At the GGA-PBEsol level, PdIrMn2 (space group #12) ((001)-plane biaxial strain: +1%) shows a lattice constant a of 8.675 Å, a lattice constant b of 2.789 Å, a lattice constant c of 4.588 Å, a density of 12.48 g/cm³, a mean distance to the nearest neighbour of 2.617 Å and a shortest distance from Ir to its first shell of neighbours of 2.605 Å.
At the GGA-PBEsol level, a 2D slab of iron oxychloride (FeOCl) (remark: not the ground state) shows a lattice constant a of 3.225 Å, a lattice constant b of 3.714 Å, a mean distance to the nearest neighbour of 2.035 Å and a height between the outermost atoms of 5.098 Å.
At the GGA-PBE level, Ni5PtCoFe (space group #123) (uniaxial [110] strain of +1.2%) shows a lattice constant a of 3.624 Å, a lattice constant c of 7.147 Å, a density of 10.67 g/cm³, a mean distance to the nearest neighbour of 2.511 Å, a shortest distance from Ni to its first shell of neighbours of 2.499 Å and a longest distance from Ni to its first shell of neighbours of 2.591 Å.
According to GGA-PBEsol, NaNO2 (space group Imm2) (+1.6% uniaxial strain along [001]) has a lattice constant a of 3.533 Å, a lattice constant b of 5.407 Å, a lattice constant c of 5.610 Å, a density of 2.138 g/cm³, a mean distance to the nearest neighbour of 1.565 Å and a shortest distance from O to its first shell of neighbours of 1.267 Å. In experiments on NaNO2 (Imm2), a = 3.642, b = 5.375, c = 5.653 Å (diffraction, on the paper's own axes). In experiments on unstrained NaNO2 (β, Imm2), the density is 2.168 g/cm³ (298 K).
According to rev-vdW-DF2, MoVTe4 (space group P-6m2) has a lattice constant a of 3.559 Å, a lattice constant c of 13.78 Å, a density of 7.225 g/cm³ and a mean distance to the nearest neighbour of 2.716 Å.
At the GGA-PBE level, Ga3PAs2 (space group #8) (uniaxial [001] strain of +2.4%) shows a lattice constant a of 14.78 Å, a lattice constant b of 3.979 Å, a lattice constant c of 9.774 Å, a density of 4.695 g/cm³, a mean distance to the nearest neighbour of 2.438 Å and a shortest distance from Ga to its first shell of neighbours of 2.398 Å.
According to GGA-PBE, Sm3Fe13B2 (space group P6/mmm) has a lattice constant a of 5.094 Å and a lattice constant c of 11.03 Å.
According to GGA-PBE, MnFePt3Ni3 (space group P-4m2) has a lattice constant a of 3.748 Å, a lattice constant c of 7.556 Å, a density of 13.64 g/cm³, a mean distance to the nearest neighbour of 2.602 Å, a shortest distance from Mn to its first shell of neighbours of 2.650 Å and a longest distance from Mn to its first shell of neighbours of 2.742 Å.
According to GGA-PBEsol, MnCoNi6 (space group Pmm2) has a lattice constant a of 4.009 Å, a lattice constant b of 4.935 Å, a lattice constant c of 4.288 Å, a density of 9.122 g/cm³ and a mean distance to the nearest neighbour of 2.439 Å.
At the GGA-PBE level, ZnCu2Ni (space group #123) (uniaxial [001] strain of -3%) shows a lattice constant a of 3.645 Å, a lattice constant c of 3.595 Å, a density of 8.732 g/cm³, a mean distance to the nearest neighbour of 2.560 Å, a shortest distance from Ni to its first shell of neighbours of 2.560 Å and a longest distance from Ni to its first shell of neighbours of 2.577 Å. In experiments on unstrained ZnCu2Ni (P4/mmm), a = 3.635, c = 3.635 Å.
According to GGA-PBEsol, briartite (FeCu2GeS4) has a lattice constant a of 5.239 Å, a lattice constant c of 10.36 Å, a density of 4.481 g/cm³ and a mean distance to the nearest neighbour of 2.255 Å. Measurements on it find a = 5.335 Å (tetragonal) and a density of 4.26 g/cm³ (tetragonal, X-ray density).
At the GGA-PBE level, BiHg2Cl (space group #160) (1 GPa) shows a lattice constant a of 4.921 Å, a lattice constant c of 20.68 Å, a density of 7.417 g/cm³, a mean distance to the nearest neighbour of 2.868 Å, a shortest distance from Cl to its first shell of neighbours of 3.003 Å and a longest distance from Cl to its first shell of neighbours of 3.029 Å.
According to GGA-PBEsol, ordered Sc0.6In0.2Ga0.2N (space group #8) has a lattice constant a of 10.48 Å, a lattice constant b of 3.160 Å, a lattice constant c of 7.689 Å, a density of 5.798 g/cm³, a mean distance to the nearest neighbour of 2.187 Å and a β of the conventional cell of 118.8 °.
According to GGA-PBE, Al3Ga3NAs5 (space group #25) has a lattice constant a of 3.933 Å, a lattice constant b of 3.933 Å, a lattice constant c of 16.52 Å, a density of 4.410 g/cm³, a mean distance to the nearest neighbour of 2.381 Å and a shortest distance from Ga to its first shell of neighbours of 2.173 Å.
According to r²SCAN, Ga2BP3 (space group #44) (20 GPa) has a lattice constant a of 3.419 Å, a lattice constant b of 10.41 Å, a lattice constant c of 4.993 Å, a density of 4.545 g/cm³, a mean distance to the nearest neighbour of 2.022 Å and a shortest distance from B to its first shell of neighbours of 1.899 Å.
According to r²SCAN, NbZrO4 (space group #115) ((001)-plane biaxial strain: +0.75%) has a lattice constant a of 3.602 Å, a lattice constant c of 5.110 Å, a density of 6.215 g/cm³, a mean distance to the nearest neighbour of 2.061 Å, a shortest distance from Zr to its first shell of neighbours of 2.076 Å and a longest distance from Zr to its first shell of neighbours of 2.076 Å.
At the GGA-PBE level, zinc metasilicate (ZnSiO3) (space group #12) ((010)-plane biaxial strain: -1.6%) shows a lattice constant a of 12.12 Å, a lattice constant b of 2.886 Å, a lattice constant c of 5.727 Å, a density of 4.873 g/cm³, a mean distance to the nearest neighbour of 1.769 Å and a shortest distance from Zn to its first shell of neighbours of 1.908 Å. Measurements on unstrained ZnSiO3 (amorphous) find a density of 3.86 g/cm³ (glass).
According to GGA-PBE, a 2D slab of VSSe has a lattice constant a of 3.263 Å, a mean distance to the nearest neighbour of 2.415 Å, a height between the outermost atoms of 3.094 Å, a shortest distance from V to its first shell of neighbours of 2.366 Å and a longest distance from V to its first shell of neighbours of 2.513 Å.
At the GGA-PBEsol level, Mn3CuAs2 (space group P4mm) (+3.6% uniaxial strain along [110]) shows a lattice constant a of 3.710 Å, a lattice constant c of 5.893 Å, a density of 7.750 g/cm³, a mean distance to the nearest neighbour of 2.411 Å, a shortest distance from As to its first shell of neighbours of 2.398 Å and a longest distance from As to its first shell of neighbours of 2.710 Å.
According to r²SCAN, WHf4Si5 (space group #166) (9 GPa) has a lattice constant a of 3.656 Å, a lattice constant c of 44.72 Å, a density of 9.991 g/cm³, a mean distance to the nearest neighbour of 2.570 Å, a shortest distance from Hf to its first shell of neighbours of 2.613 Å and a longest distance from Hf to its first shell of neighbours of 2.619 Å.
At the GGA-PBEsol level, Sr2NaSiI (space group #99) (uniaxial [001] strain of -1%) shows a lattice constant a of 6.080 Å, a lattice constant c of 5.631 Å, a density of 2.818 g/cm³, a mean distance to the nearest neighbour of 3.009 Å, a shortest distance from Sr to its first shell of neighbours of 3.060 Å and a longest distance from Sr to its first shell of neighbours of 3.415 Å.
At the PBE+D3(BJ) level, arsenic pentafluoride (AsF5) (space group #87) ((001)-plane biaxial strain: +1.6%) (remark: doubtful) shows a lattice constant a of 6.639 Å.
According to PBE+D3(BJ), ordered Ge0.5Si0.5C (space group #160) (1.5 GPa) has a lattice constant a of 3.148 Å, a lattice constant c of 16.43 Å, a density of 4.407 g/cm³, a mean distance to the nearest neighbour of 1.902 Å, a shortest distance from Ge to its first shell of neighbours of 1.938 Å and a longest distance from Ge to its first shell of neighbours of 1.938 Å.
At the GGA-PBE level, AgCoMn2Sb2 (space group #160) shows a lattice constant a of 4.294 Å, a lattice constant c of 21.58 Å, a density of 7.520 g/cm³, a mean distance to the nearest neighbour of 2.538 Å, a shortest distance from Ag to its first shell of neighbours of 2.706 Å and a longest distance from Ag to its first shell of neighbours of 2.859 Å.